First-principles data

trigonal ordered In$_{0.5}$Al$_{0.5}$N in #156 / LDA / volume: 12.6 A^3/atom
orthorhombic LiInSi$_2$O$_6$ in #25 / MACE-MPA-0 (machine-learned potential) / volume: 10.6 A^3/atom; vs observed: LiInSi2O6 (C2/c): volume 11.19 Å³/atom (diffraction)
Pb2HfNbO6 in P4mm / PBEsol / volume: 13.6 A^3/atom
rhombohedral PbSnSe$_2$ in #166 / LAK / volume: 30.4 A^3/atom
cubic Hf$_3$NbO$_8$ in #221 / PBE+U / volume: 10.8 A^3/atom
CuAlF4 in Cmmm, at 2 GPa / PBE+D3(BJ) / volume: 11.6 A^3/atom
cubic Au$_3$Cd in #221, at 12 GPa / vdW-DF-C09 / volume: 16.6 A^3/atom; vs observed: Au3Cd (P4/mmm) at ambient pressure: volume 17.46 Å³/atom (diffraction)
hexagonal ordered Ba$_{0.5}$Ca$_{0.5}$MnO$_3$ in #187 / MACE-MPA-0 (machine-learned potential) (remark: not the ground state) / volume: 13.5 A^3/atom
orthorhombic Co$_4$Pt$_2$TiNiAl$_8$ in #44 / PBE / volume: 13.1 A^3/atom
tetragonal Li$_2$AgMnO$_3$ in #136 / PBE+U / volume: 11.3 A^3/atom
trigonal ordered Sn$_{0.25}$Ge$_{0.25}$Si$_{0.5}$O$_2$ in #143, +1.6% biaxial strain in the (0001) plane / MACE-MPA-0 (machine-learned potential) / volume: 18.9 A^3/atom
LuScSi2O7 in C2, +2.4% biaxial strain in the (100) plane / PBEsol / volume: 12.3 A^3/atom
Ga in Cmce, +3.6% biaxial strain in the (100) plane / PBE / volume: 21.2 A^3/atom; vs observed: unstrained Ga (Cmce): volume 19.47 Å³/atom (diffraction)
ScBN2 in P-6m2 / rev-vdW-DF2 / volume: 15.2 A^3/atom
β-quartz germanium dioxide / optB88-vdW / volume: 16.6 A^3/atom; vs observed: GeO2 (P42/mnm): volume 9.21 Å³/atom (diffraction)
monoclinic ordered Ge$_{0.3}$Si$_{0.7}$ in #8 / PET-MAD-S 1.6 (machine-learned potential) / volume: 20.9 A^3/atom
Zn6S5Se in P-4m2, +4.5% uniaxial strain along [110] / Stillinger-Weber (force field) / volume: 20.6 A^3/atom
Li2AgP in P63/mmc, at 4.5 GPa / PBE / volume: 14.6 A^3/atom
hexagonal Au$_2$Ga in #194 / PBEsol / volume: 16.9 A^3/atom; vs observed: Au2Ga (Cmc21): volume 16.81 Å³/atom (diffraction)
orthorhombic ordered Hf$_{0.5}$Zr$_{0.5}$O$_2$ in #65, +1% biaxial strain in the (001) plane / PBE / volume: 13.1 A^3/atom
HfZr3O8 in C2/m / PET-OMat-S+D3(BJ) (machine-learned potential) / volume: 12.8 A^3/atom
ε-InSe in P-6m2 / PBE+D3(BJ) / volume: 29.3 A^3/atom
trigonal MoNbCN in #156 / PBE / volume: 10.7 A^3/atom
monoclinic YSc$_6$InN$_8$ in #12 / PBEsol / volume: 11.8 A^3/atom